DFT results

When Na2MnF6 (sodium manganese fluoride) [P-31m] (ferromagnetic) is calculated with DFT-LDA, the largest atomic spin magnetic moment is 2.818 μB.
When TiMoGe2Si2 [F222] is calculated with DFT-LDA, the atomic volume is 14.0 Å^3/atom.
When ScAgCr2O8 [I-4m2] (at 4 GPa) is calculated with r2SCAN meta-GGA, the direction-averaged hole mass mh (harmonic mean) is 1.972 mₑ.
We ran WC on Ba2CoOsO6 (barium cobalt osmium oxide) [I4/mmm] (remark: not the ground state) and found that its magnetic moment per atom is 0.39 Bohr magnetons per atom.
We ran MS-PBEl on TiNbRu2Co2 [Imm2] and found that its density of electronic states g(E) within roughly 0.2 eV on either side of the Fermi level is 1.171 states/eV per atom.
When K2NiPbO4 (potassium nickel lead oxide) [P2/m] (spin-unpolarized) is calculated with PBEsol+U, the calculated band gap is 0.00 eV.
Experimentally, Sr2NiWO6 (I4/m) has an ordered moment of 1.9 μB (for Ni, give or take 0.2, at 1.5 K, by neutron diffraction, on a powder). When cubic Sr2NiWO6 is calculated with r2SCAN meta-GGA, the largest atomic spin magnetic moment is 1.688 μB.
As measured, Nb2O5 (C2/c) has a volume of 11.91 Å³/atom (diffraction). When N-Nb2O5 is calculated with HSE06 hybrid DFT, the atomic volume is 14.0 Å^3/atom.
When intermetallic FeAu2In [Pmmm] (under uniaxial strain of +3% in the [100] direction) is calculated with DFT (PBEsol), the magnetic moment per atom is 0.00 Bohr magnetons per atom.
We ran DFT (PBEsol) on intermetallic NiAuSn [F-43m] and found that its density of electronic states g(E) within roughly 0.2 eV on either side of the Fermi level is 0.688 states/eV per atom and its mean Fermi speed is 6.483 10⁵ m/s.
When Nb3Ga4 [Immm] is calculated with WC, the density of electronic states g(E) within roughly 0.2 eV on either side of the Fermi level is 0.460 states/eV per atom.
In experiments on unstrained MgSe (rock salt, Fm-3m), the refractive index is 2.44 (at 589 nm). In experiments on unstrained MgSe (rock-salt, Fm-3m), the electronic permittivity is 5.95. We ran DFT (PBEsol) on wurtzite MgSe [P6_3mc] (under uniaxial strain of -2.25% in the [1-100] direction, other dimensions fixed) and found that its min. optical phonon freq. at Γ (imag. as negative) is 50.01 cm⁻¹, its average ε∞ is 4.728 and its static refractive index n(0) averaged over directions is 2.174.
When intermetallic Y3In5 [Cmmm] is calculated with MACE-MPA-0 (machine-learned potential), the enthalpy of formation is -0.45 eV atom⁻¹.
When intermetallic Ag2Au5 [R-3m] is calculated with AM05, the enthalpy of formation is -0.03 eV atom⁻¹.
We ran DFT (PBEsol) on intermetallic Mo4Rh8Co3Ni [Cm] (-1% equibiaxial strain in (010)) and found that its lattice parameter along the a axis is 10.54 angstrom, its lattice parameter b is 8.518 angstrom, its lattice constant c is 5.305 angstrom, its ρ is 11.63 g cm⁻³, its average nearest-neighbor distance ⟨dNN⟩ is 2.592 angstrom and its minimum first-shell coordination distance d_min of Mo is 2.575 angstrom.
We ran r2SCAN meta-GGA on a 2D slab of AlB3N2P2 (remark: doubtful) and found that its electron affinity (EA) is 3.49 eV.
We ran PBEsol+SOC on MgCr5S8 (magnesium chromium sulfide) [F-43m] and found that its magnetic moment per atom is 1.14 Bohr magnetons per atom.
When Sc4As2PSe [P4/mmm] is calculated with r2SCAN meta-GGA, the B0 is 96 GPa.
We ran rev-vdW-DF2 on Hf2PtSe3Te3 [Cm] (under uniaxial strain of +1.6% in the [100] direction, other dimensions fixed) and found that its strain energy is 0.661 meV atom⁻¹ and its applied uniaxial stress (σ > 0 for tension) is 0.537 GPa.
We ran r2SCAN meta-GGA on Sc4AsS4 [C2/m] (under uniaxial strain of +4.5% in the [100] direction) and found that its lattice parameter along the a axis is 13.00 angstrom, its lattice parameter b is 3.688 angstrom, its lattice constant c is 9.218 angstrom, its ρ is 3.373 g cm⁻³, its average nearest-neighbor distance ⟨dNN⟩ is 2.592 angstrom and its minimum first-shell coordination distance d_min of Sc is 2.536 angstrom.
We ran DFT (PBEsol) on intermetallic TaRuCoGa [F-43m] (+2% equibiaxial strain in (111)) and found that its density of electronic states g(E) within roughly 0.2 eV on either side of the Fermi level is 0.523 states/eV per atom, its mean Fermi speed is 2.712 10⁵ m/s, its near-EF spin polarization is 58.70 %, its largest atomic spin magnetic moment is 0.812 μB, its E_MAE (easy axis > 0) is 0.017 meV atom⁻¹ and its MAE per unit volume (positive for easy-axis anisotropy) is 0.195 MJ/m³.
When intermetallic Mg5Ir6Al [Immm] is calculated with N12, the atomic volume is 14.3 Å^3/atom.
We ran r2SCAN meta-GGA on intermetallic Ti2TaW5 [P4_2/mmc] and found that its density of electronic states g(E) within roughly 0.4 eV on either side of the Fermi level is 1.015 states/eV per atom.
We ran HSE06 hybrid DFT on CsNaMgPb [Ama2] (+1.5% uniaxial strain along [001], other dimensions held) and found that its calculated band gap is 0.00 eV.